Simulation summary

compound & symmetry & system & experimental value & theory & remark & result \\
\hline
In5P3As2 & Cm & -1.5% uniaxial strain along [001], other dimensions held & - & GFN1-xTB (tight binding) & - & ΔE vs. the undeformed cell 1.867 meV per atom; axial stress under uniaxial loading (tensile positive) -1.482 GPa \\
trigonal MoTi$_2$TaCN$_3$ & P3m1, #156 & at the lattice parameters of TaMoW$_2$CN$_3$ & - & HSE03 & - & calculated band-gap energy 0.0 eV \\
Sc2BAl3N6 & Cm & - & - & DFT (PBEsol) & - & lowest optical phonon frequency at Γ (imaginary shown as negative) 151.1 1/cm; relative permittivity ε$_r$ (electronic contribution, averaged over directions) 6.086; zero-frequency electronic refractive index (directional average) 2.467 \\
Ta$_2$Zr$_4$CN$_5$ & P3m1 & - & - & DFT (r2SCAN) & - & volume 12 Å^3/atom \\
Pb$_4$S$_3$Se & Imma & - & - & hybrid DFT (HSE06) & doubtful: it includes the strain energy of another functional's geometry & energy per atom referenced to the P4/mmm atomic arrangement -0.681 meV per atom \\
chalcopyrite BeGeP$_2$ & - & under uniaxial strain of -1.5% in the [001] direction & - & DFT (PBEsol) & without LO-TO splitting & highest-frequency Γ mode without LO–TO splitting 622 1/cm \\
HfZrSe$_4$ & - & sheet & - & hybrid DFT (HSE06) & - & calculated lowest direct bandgap 1.096 eV \\
CrFeB4 & P-6m2 & +2% uniaxial strain along [1-100] & - & DFT (PBEsol) & - & mean lateral strain ε$_{lat}$ -0.560 % \\
CsPbI3 & P4/mbm & -4.5% biaxial strain in the (001) plane, other dimensions held & - & DFT (PBEsol) & - & ΔE vs. the undeformed cell 27.16 meV per atom; average in-plane stress (tensile positive) -2.358 GPa \\
ZnSO4 & F-43m & - & ZnSO4 (Pnma): volume 11.55 Å³/atom (diffraction) & SevenNet-0 (machine-learned potential) & - & volume 20 Å^3/atom \\
B$_{12}$PbSn & P4/mmm & at 6 gigapascals & - & DFT (PBE) & - & volume 10 Å^3/atom \\
InAlN$_2$ & P3m1 & under uniaxial strain of +1.5% in the [0001] direction & Al0.5In0.5N (alloy, wurtzite, P63mc): optical gap 2.56 eV (film, sputtered on sapphire, degenerate n-type 10^20-10^21 cm-3, Burstein-Moss shifted) & HSE06@PBE & - & calculated band-gap energy 1.2 eV \\
Sn3HfZr2O9 & Cmmm & - & - & SevenNet-l3i5 (machine-learned potential) & without LO-TO splitting & highest-frequency Γ mode without LO–TO splitting 767 1/cm \\
Sc3InN4 & C2/m & -0.5% biaxial strain in the (001) plane & - & DFT (PBEsol) & - & CBM effective mass 0.35 m0 \\
InGaS$_3$ & R3c & - & InGaS3 (P61): band gap 2.73 eV (imaging spectroscopic ellipsometry) & DFT (PBEsol) & doubtful: the gap is so narrow that the bands may be crossed or inverted & calculated band-gap energy 0.1 eV \\
Ge$_2$SbGaTe$_5$ & P3m1 & at 2 gigapascals & - & DFT-LDA & - & volume 26 Å^3/atom \\
Sn$_2$Ni$_2$Tb & P4/nmm, #129 & - & - & DFT (PBE) & - & formation energy -0.5 eV per atom \\
L10 AuAg & P4/mmm & under uniaxial strain of -3% in the [100] direction & - & EAM (force field) & - & lowest optical phonon frequency at Γ (imaginary shown as negative) 93.54 1/cm \\
Nb$_4$AsP$_3$ & Cc & Cc-type order, 50% pairs of dissimilar atoms & - & HSEsol & - & calculated band-gap energy 0.0 eV \\
Al$_2$TeSe & R3m & - & - & DFT-LDA & - & bulk modulus K 30 GPa \\
Cd4HgS5 & P3m1 & +1.6% uniaxial strain along [0001] & - & DFT (PBEsol) & - & harmonic mean of the directional hole effective masses 0.249 m0; ΔE vs. the undeformed cell 1.212 meV per atom; axial stress under uniaxial loading (tensile positive) 1.081 GPa \\
ScZnAlO$_4$ & R3m & -1% (0001) biaxial strain & - & DFT (PBEsol) & - & calculated band-gap energy 3.2 eV \\
Pb$_3$Si$_5$ & Pmm2 & under uniaxial strain of -0.5% in the [100] direction & - & DFT (PBE) & - & N(E) within ~0.2 eV of E$_F$ 0.227 states/eV per atom \\
SrPd$_2$As$_2$ & P4/nmm & - & - & DFT (PBE) & doubtful: it includes the strain energy of another functional's geometry & formation energy -0.7 eV per atom \\